Calculated properties

ZnGeO₃ [#15]; MACE-MPA-0 (machine-learned potential); volume: 12 Å³ per atom
PbSi₂C₃ [#156]; PBE; volume: 13 Å³ per atom
Sn3ZnO4 [C2/m]; rev-vdW-DF2; energy of formation: -1.3 eV per atom
cubic GaSb; r2SCAN+D3(BJ); Poisson's ratio (Hill average): 0.252; Vickers hardness (empirical estimate): 4.881 GPa; longitudinal speed of sound in a polycrystal: 4.176 km/s; transverse speed of sound in a polycrystal: 2.403 km/s; elastic Debye temperature: 260.4 K [experimental value: Poisson's ratio = 0.248 (isotropic average of measured elastic constants), Knoop hardness = 4.41 GPa, longitudinal speed of sound = 4.3 km/s, transverse speed of sound = 2.52 km/s, Debye temperature = 266 K (referred to 0 K)]
Ca₃PCl₃ perovskite; PBEsol; volume: 25 Å³ per atom [experimental value: volume = 26.22 Å³/atom (diffraction)]
Ni₆MoNb [#187]; PBEsol; density of states within about 0.2 eV of the Fermi level: 0.714 states/eV per atom
Ga4AlAs5 [R3m], on the lattice of Ga4AlP5; PBE; mean distance to the nearest neighbour: 2.383 Å; mean distance from the As site to its 4 nearest neighbours: 2.384 Å
CuZnO2 [P3m1]; PBE; density: 5.552 g/cm³; mean distance to the nearest neighbour: 1.965 Å; lattice constant a: 3.229 Å; lattice constant c: 5.330 Å; mean distance from the Cu site to its 4 nearest neighbours: 1.983 Å
Ir₃RuO₈ [#148], +3% biaxial strain in the (11-20) plane, other dimensions held; PBE; energy relative to the unstrained cell: 33.88 meV/atom; mean in-plane stress, positive in tension: 17.39 GPa
Mo₂W₃HfN₆ [#164], at 4 GPa; r2SCAN; density of states within about 0.4 eV of the Fermi level: 0.369 states/eV per atom
CSi₃ [#115]; GFN1-xTB (tight binding); volume: 16 Å³ per atom
MoSeTe, two-dimensional (2D) nanosheet, +0.5% biaxial strain in its plane; LAK; energy relative to the unstrained cell: 0.624 meV/atom; mean in-plane stress, positive in tension: 0.578 N/m
2H-SiC [P63mc]; PET-OMat-S (machine-learned potential); energy relative to the P3m1 structure: 5.79 meV/atom
strontiofluorite (SrF₂); GW (G₀W₀@PBE); calculated band gap: 9.9 eV
MnSiS₃, two-dimensional (2D) nanosheet; rev-vdW-DF2; mean distance to the nearest neighbour: 2.321 Å; height between the outermost atoms: 5.604 Å; lattice constant a: 3.337 Å; mean distance from the Mn site to its 3 nearest neighbours: 2.288 Å
FeCuPO₄ [#62]; r2SCAN; net moment: 0.6 μB per atom
AlYO₃ [#155]; MACE-MPA-0 (machine-learned potential); bulk modulus: 173 GPa [experimental value: AlYO3 (Pnma): bulk modulus = 192 GPa]
CdZnS2 [P3m1], +1.5% uniaxial strain along [1-100]; HSE06@PBE; calculated band gap: 2.2 eV
Pd₅PtSi₃ [#38]; r2SCAN; density of states within about 0.2 eV of the Fermi level: 0.188 states/eV per atom
ordered LaTa₀.₅Nb₀.₅N₂ [#187]; PBEsol; density of states within about 0.2 eV of the Fermi level: 0.148 states/eV per atom
Al₃PAs₂ [#44]; PBEsol; bulk modulus: 77 GPa
GeZrO₄ [#7]; PBEsol; elastic Debye temperature: 578.9 K
ordered Ge₀.₅Sn₀.₅O₂ [#65]; GW (G₀W₀@PBEsol); calculated band gap: 2.1 eV
BaPbHfZrO6 [Pmmm], +2% uniaxial strain along [010], other dimensions held; r2SCAN; mean distance to the nearest neighbour: 2.262 Å; shortest distance from Pb to its first shell of neighbours: 2.948 Å; longest distance from Pb to its first shell of neighbours: 3.006 Å
InCoNi [#194]; PBE; lattice constant a: 4.345 Å; lattice constant c: 5.178 Å; density: 9.117 g/cm³; mean distance to the nearest neighbour: 2.535 Å; shortest distance from In to its first shell of neighbours: 2.509 Å; longest distance from In to its first shell of neighbours: 2.823 Å
theta-Al₂O₃, +1% biaxial strain in the (001) plane; PBE; longest distance from O to its first shell of neighbours: 2.037 Å; strain normal to the (001) plane: -0.472 %
Cu₃Se₂ [#113]; PBEsol; lattice constant a: 6.209 Å; lattice constant c: 4.327 Å; density: 6.939 g/cm³; mean distance to the nearest neighbour: 2.410 Å; shortest distance from Se to its first shell of neighbours: 2.389 Å; longest distance from Se to its first shell of neighbours: 2.496 Å [experimental value: a = 6.406, c = 4.279 Å (diffraction), density = 6.604 g/cm³ (umangite, tetragonal, 298 K, natural mineral)]
Ga₃O₄ [#227]; LDA; calculated band gap: 0.0 eV
CuIrLa₂Sb₄ [#115]; revPBE; density of states within about 0.2 eV of the Fermi level: 0.639 states/eV per atom
wurtzite MgTe [P63mc], +1% biaxial strain in the (0001) plane; HSE06; calculated smallest direct gap: 3.016 eV [experimental value: unstrained MgTe (β, wurtzite, P63mc): band gap = 3.49 eV (direct)]
CrCsP₂Se₇ [#5], -0.5% uniaxial strain along [100]; PBE; longest distance from P to its first shell of neighbours: 2.325 Å; mean transverse strain: 0.156 %
InY₂N₃ [#71]; LDA; calculated band gap: 1.1 eV